cubic ruthenium diselenide (RuSe$_2$) in Pa-3, #205
functional: r²SCANh
formation enthalpy: -0.61 eV/atom
measured: formation enthalpy -175.3 kJ/mol (298.15 K, weighted average of second- and third-law evaluations, selenium vapour pressure)

zinc-blende boron phosphide in F-43m, #216
functional: PET-MAD (a learned potential that was trained on r²SCAN), at its own relaxed structure and not DFT's
formation enthalpy: -0.50 eV/atom
measured: formation enthalpy -0.598 eV per atom (give or take 0.024, from β-rhombohedral boron and white phosphorus, at 298 K, by fluorine combustion calorimetry)

TmPO4 in I41/amd
functional: vdW-DF3-opt2
K$_0$: 160 GPa
measured: bulk modulus 144 GPa (zircon, 300 K, high-pressure XRD)

alpha-SrSiO3 in C2/c
functional: AM05
V/N: 15.0 Å³/atom
measured: volume 14.87 Å³/atom (293 K, diffraction)